First-principles data

Crystal & Symmetry & System & Functional & Remark & Result & observed \\
\hline
orthorhombic Ag1 Al1 Se1 Te1 & I2$_{1}$2$_{1}$2$_{1}$ & - & optPBE-vdW & - & isotropic shear modulus μ (Hill approximation) 14.93 GPa; modulus of elasticity (Hill average) 40.34 GPa; highest Γ-point phonon frequency of the simulation cell 357.6 1/cm; AgAlSe$_{2}$–AgAlTe$_{2}$ mixing energy (P$\bar{4}$m2 endmembers as reference) 6.676 meV atom⁻¹; polycrystalline Poisson's ratio ν (Hill average) 0.351; longitudinal acoustic velocity (polycrystalline average) 3.618 km/s & - \\
monoclinic Hf2 Mg3 Sb8 Sr1 Zr2 & C2/m & - & PET-OMat-S (machine-learned potential) & - & isotropic shear modulus μ (Hill approximation) 23.10 GPa; modulus of elasticity (Hill average) 60.87 GPa; highest Γ-point phonon frequency of the simulation cell 205.7 1/cm; Mg$_{2}$HfZrSb$_{4}$–Sr$_{2}$HfZrSb$_{4}$ mixing energy (P2/m endmembers as reference) 23.47 meV atom⁻¹; polycrystalline Poisson's ratio ν (Hill average) 0.317; longitudinal acoustic velocity (polycrystalline average) 3.665 km/s & - \\
Pt1 Se2 & - & Cl$_\text{Se}$ in a sheet, 12.5% Cl & HSE06 & doubtful & work function 4.93 eV & - \\
orthorhombic Al3 Au2 Hf2 Ir1 Zr1 & Amm2 & Na$_\text{Zr}$, 1 in 4 & PBEsol & - & DOS near E$_{F}$ (about ±0.4 eV) 0.553 states/eV per atom & - \\
cubic Cs2 H6 Si1 & Fm$\bar{3}$m & H$_\text{i}$ (q = 0), 36-atom cell, from the pure elements & PBEsol & - & defect formation energy 1.16 eV & - \\
tetragonal Ba1 Co4 P4 Y1 & P4/mmm & - & r2SCAN & - & DOS near E$_{F}$ (about ±0.2 eV) 0.746 states/eV per atom; isotropic shear modulus μ (Hill approximation) 72.29 GPa; modulus of elasticity (Hill average) 180.0 GPa; stiffness matrix element C11 249.3 GPa; stiffness matrix element C12 62.44 GPa; stiffness matrix element C13 76.39 GPa & - \\
monoclinic O7 P2 Sr2 & C2/m & - & PBEsol & - & compression modulus 81 GPa & - \\
orthorhombic Nb1 Pd1 Si1 (110) & Pnma & 8.1 Å film & PBEsol & - & surface energy γ 2.52 J m⁻² & - \\
orthorhombic Cu10 Sc1 Zr1 & Pmmm & B$_\text{i}$ (q = 0), 24-atom cell & r2SCAN & - & greatest distance moved by any host atom 1.323 angstrom & - \\
monoclinic In2 Sc3 Te6 (110) & C2/m & 11.9 Å film & LDA & doubtful: the gap is so narrow that the bands may be crossed or inverted & theoretical lowest direct bandgap 0.210 eV & - \\
rhombohedral Al1 Co3 Cu1 Ta1 & R3m & - & PET-OMat-S (machine-learned potential) & - & highest Γ-point phonon frequency of the simulation cell 409.8 1/cm; TaAlCo$_{4}$–TaAlCu$_{4}$ mixing energy (F$\bar{4}$3m endmembers as reference) 10.92 meV atom⁻¹ & - \\
Pt3Te8 & R-3 & (0001) surface, 7.2 Å film & HSE06 & - & work function 4.87 eV & - \\
orthorhombic O4 Ta1 Y1 & Pmn2$_{1}$ & - & r2SCAN & - & volume 12.7 Å³ per atom & O4 Ta1 Y1 (P2/c): volume = 12.22 Å³/atom (diffraction) \\
NbVN2 & Imm2 & (100) surface, 8.5 Å film & PBEsol & - & surface energy γ 3.20 J m⁻² & - \\
triclinic Cd5 Se5 Te1 Zn1 & P1 & S$_\text{Se}$ (site 2 of 5), 1 in 10 & LAK & doubtful: it includes the strain energy of another functional's geometry & substitution energy E$_{sub}$ -0.21 eV & - \\
TaMoS3Se & Cm & - & HISS & - & theoretical E$_{g}$ 0.00 eV & - \\
trigonal In3 O2 Sr9 & P$\bar{3}$ & Pb$_\text{In}$ (site 1 of 2), 1 in 9 & PBEsol & - & substitution energy E$_{sub}$ -0.80 eV & - \\
hexagonal GaP & - & - & vdW-DF2 & - & volume 22.7 Å³ per atom & GaP (F-43m): volume = 20.24 Å³/atom (diffraction) \\
trigonal Cd3 S4 Zn1 & P3m1 & Cl$_\text{S}$ (site 5 of 8), 1 in 24 & HSE06 & - & theoretical largest energy gap near the Fermi level 1.862 eV; theoretical energy separation between the highest filled and lowest empty states 0.000 eV & - \\
tetragonal La1 Si1 Zr1 (100) & P4/nmm & 4.3 Å film & HSE06 & doubtful: it includes the strain energy of another functional's geometry & surface energy γ 1.18 J m⁻² & - \\
monoclinic Co4 Cu5 Ni4 Ru1 & Pm & - & SevenNet-0 (machine-learned potential) & - & compression modulus 186 GPa & - \\
tetragonal Mg1 N4 Zr3 & I4/mmm & - & MACE-MPA-0 (machine-learned potential) & - & stiffness matrix element C44 129.0 GPa; polycrystalline Poisson's ratio ν (Hill average) 0.235; longitudinal acoustic velocity (polycrystalline average) 7.891 km/s; v$_{t}$ (polycrystal) 4.642 km/s; θ$_{D}$^el 672.7 K & - \\
SrPtWO6 & P312 & (11-20) surface, 10.5 Å film & LDA & doubtful: a missing or small moment may come from starting with too little spin, or none & E$_{vac}$ − E$_{CBM}$ 5.90 eV & - \\
rhombohedral Ge4 S2 Se3 Sn1 & R3m & - & PBEsol & - & compression modulus 49 GPa & - \\